Calculated properties

HfZrAsP (space group R3m), (11-20) surface, 7.3 Å film | PBEsol | density of states within about 0.2 eV of the Fermi level: 0.416 states/eV per atom
Ca2In2Bi3(001) surface (space group C2/m), 10.5 Å thick | HSE03 (remark: doubtful: it includes the strain energy of another functional's geometry) | surface energy: 0.4 J/m²
Ti3Sb (space group Pm-3n) | r2SCAN | lattice constant a: 5.207 Å [measured: a = 5.218 Å (diffraction)]
Ti2Ni3CuAl2 (space group P3m1), Co-on-Ni substitution (CoNi) (next to 3 Al, 1 Cu, 3 Ni and 4 Ti), 1 out of 12 | PET-OMat-S (machine-learned potential) | substitution energy: 0.2 eV
Mg3HfTi2N6(010) surface (space group C2/m), 9.2 Å thick | optB88-vdW | ionization potential: 4.4 eV
RbMnVBr6 (space group P312), (11-20) surface, 10.0 Å film | vdW-DF-cx | net magnetic moment: 0.8 μB per atom
InGa2AsSb2 (space group P3m1), neutral As-on-Ga antisite (next to 4 Sb), 24-atom cell, from the pure elements | PBEsol | formation energy: 1.4 eV
InS (space group R-3m) | r2SCAN+D3(BJ) | mean electron effective mass: 0.18 electron masses [measured: InS (orthorhombic, Pnnm): electron mass 0.4 m_e]